## Y2Pt6Si [#166]
r2SCAN results
calculated band gap E_g: 0.00 eV

## B19′ NiTi (001), 4.6 Å thick
PBEsol results
vacuum work function: 3.85 eV

## CaCoSb2 [#129]
PET-OMat-S (machine-learned potential) results
heat of formation: -0.46 eV per atom

## Pd3In [#194]
r²SCAN+rVV10 results
heat of formation: -0.49 eV per atom
measured: Pd3In (I4/mmm): formation enthalpy = -212.6 kJ/mol (powder, 320 K, liquid-tin solution calorimetry)

## Au2AgZn4 (10-11) [#166], 7.4 Å thick
r²SCAN+SOC results
vacuum work function: 4.32 eV

## Ba2Pt4NiGe3 [#115], neutral Pt vacancy (V_{Pt}) (site 2 of 3), 30-atom host supercell
r2SCAN results
DOS within ~0.4 eV of E_F: 0.725 states/eV per atom

## WRu5Al4 [#123]
mBEEF results
DOS within ~0.2 eV of E_F: 0.712 states/eV per atom

## Pb2SeTe (100) [#59], 4.4 Å thick
PET-OMat-S (machine-learned potential) results
specific surface energy: 0.16 J/m2

## Hf2WAlGa2 [#12]
HSE06 results
heat of formation: -0.39 eV per atom

## AuSb (110) [#225], 4.0 Å thick
PBEsol results
specific surface energy: 0.79 J/m2

## HfCl4 (hafnium(IV) chloride) [#13]
r²SCAN+D3(BJ) results
mean nearest-neighbour (NN) distance of hafnium for a coordination number of 6: 2.468 Å

## LaYGa2Al2 (11-20) [#164], 4.3 Å thick
HSE06 results
remark: doubtful: it includes the strain energy of another functional's geometry
specific surface energy: 1.26 J/m2

## Cs2PdSeTe [#44], neutral Cu in an interstitial position (Cu_{i}), 35 atoms per supercell, pure elements as reference
HSE06 results
remark: doubtful: it includes the strain energy of another functional's geometry
ΔE_f: 1.96 eV

## Ca2Rh6B [#225]
LDA results
remark: doubtful: it includes the strain energy of another functional's geometry
heat of formation: -0.31 eV per atom

## Ti4RuIr7Al4 [I41/amd], far pair
r²SCAN+SOC results
DOS within ~0.4 eV of E_F: 0.290 states/eV per atom

## TaTiNb2Zn12 [#139]
HSEsol results
remark: doubtful: it includes the strain energy of another functional's geometry
mixing energy relative to TaNbZn6 and TiNbZn6 in the P4/mmm structure: -3.985 meV per atom

## Ag8Sn [I4/mmm]
vdW-DF2 results
cell volume per atom: 21.1 Å3/atom

## Pb4SnS3Se2 (100) [#44], 8.4 Å thick
EV93 results
valence band maximum below the vacuum level: 4.17 eV

## AuCoO2 [#166], neutral Co vacancy (V_{Co}), 28-atom host supercell
HSE06 results
remark: doubtful: the moment doesn't fit the electron count, so bands are partly filled on this k-mesh
calculated largest E_g near the Fermi energy: 1.292 eV
calculated energy gap between occupied and unoccupied states: 0.000 eV
net spin magnetic moment per cell: 1.501 μ_B
largest on-site spin moment: 0.215 μ_B

## CaNiCN [#129], B on the N site (B_{N}), on 1 of 8 sublattice sites
PBEsol results
DOS within ~0.4 eV of E_F: 0.341 states/eV per atom

## zinc-blende indium monoarsenide, Na on the In site (Na_{In}), on 1 of 16 sublattice sites
r2SCAN results
unit-cell edge length a: 6.125 Å
average of the 4 shortest interatomic distances from the doping site: 2.761 Å
volumetric strain based on volume per atom: 0.823 %

## Ir2CuO6 (100) [#136], 8.9 Å thick
HSE06 results
DOS within ~0.2 eV of E_F: 0.329 states/eV per atom

## Ag2Au3In [#5]
BLYP results
DOS within ~0.4 eV of E_F: 0.305 states/eV per atom

## La2AgAu3Sn4 [#115], neutral Au vacancy (V_{Au}) (5-fold site), 30-atom host supercell
r²SCAN+SOC results
DOS within ~0.4 eV of E_F: 0.399 states/eV per atom